DFT (r2SCAN) run on Sr2SiS4(11-2) in P21/m finished: surface energy = 0.44 J/m2
r2SCAN, for the best-conducting or the mean polarisation run on Sc3Te4 in R3m finished: photon energy at which transitions between bands give an ε2 of 1 for the best-conducting or the mean polarisation = 0.45 eV
r2SCAN+rVV10 run on chalcostibite CuSbS2 in Pnma finished: net magnetic moment = 0.00 μB/atom
hybrid DFT (HSE06) run on SnHgAg2TeSe3 in Cm finished: calculated least direct gap = 0.28 eV
DFT (r2SCAN) run on LaOS in Cmce finished: bulk modulus = 93 GPa
DFT (r2SCAN) run on Zr4HfC4 in C2/m finished: formation energy = -0.96 eV/atom
r2SCAN+rVV10 run on MgGeSb2 in I-42d finished: shear modulus = 20 GPa, Young's modulus = 53 GPa
hybrid DFT (HSE06) run on Cu2Gd2As3O in P4/nmm finished: calculated band gap = 0.00 eV
BSE on r2SCAN run on WY6O12 in R-3 finished: linear dichroism of the O K edge = 0.73 Mb, depth of the O K edge's first peak under the conduction band by the Bethe-Salpeter equation = -1.0 eV
linear response in r2SCAN run on PdMg4La in Pmma finished: electron-phonon coupling λ = 0.47
DFT (r2SCAN) run on AlCd2AgO4 in I-42m finished: formation energy = -1.61 eV/atom
DFT (r2SCAN) run on BaSrPb2O6 in Fm-3m, (210) surface (remark: perhaps lowered by a distortion) finished: surface energy = 0.90 J/m2
r2SCAN+U run on VRb2O3 in Cmce finished: density = 3.84 g/cm³, energy above competing phases = 53 meV/atom
DFT (r2SCAN) run on Mg4La3Si4(110) in Immm finished: surface energy = 0.86 J/m2
DFT (r2SCAN) run on In2GeTe in I-42d finished: electronic permittivity by r2SCAN = 14.20
hybrid DFT (HSE06) run on TaAcO4 in Cmc21 finished: calculated band gap = 4.78 eV
DFT (r2SCAN) run on wurtzite-stannite MgCu2SiSe4 finished: static dielectric constant = 9.0
r2SCAN+rVV10 run on Hg2PO3F in Ibam finished: volume = 17.3 Å³/atom; vs lab value: volume 17.48 Å³/atom (298 K, diffraction)
r2SCAN0, of the electrons alone, at long wavelengths run on Tl3F5 in Pnma finished: birefringence = 0.015, refractive index = 1.723
DFT (r2SCAN) run on BaTe3O7(010) in P21/c finished: surface energy = 0.42 J/m2
DFT (r2SCAN) run on Ba3B2S6 in C2/c finished: volume = 26.8 Å³/atom
DFT (r2SCAN) run on tetragonal YOF finished: density = 5.14 g/cm³, energy above competing phases = 17 meV/atom, cohesive energy = 6.81 eV/atom; vs lab value: YOF (rhombohedral, R-3m): density 5.23 g/cm³ (powder, X-ray density, X-ray diffraction)
DFT (r2SCAN) run on Ni2Se in P4/nmm finished: density = 8.40 g/cm³, energy above competing phases = 236 meV/atom, cohesive energy = 3.95 eV/atom, states at Fermi level = 0.85 per eV per atom
DFT (r2SCAN) run on Ga2Cu2SeS3 in C2 finished: lattice thermal conductivity in its best direction at 300 K by the Boltzmann equation in r2SCAN = 9.80 W/(m K), rise in the lattice thermal conductivity in r2SCAN at 300 K with one isotope of each element = 0.76 %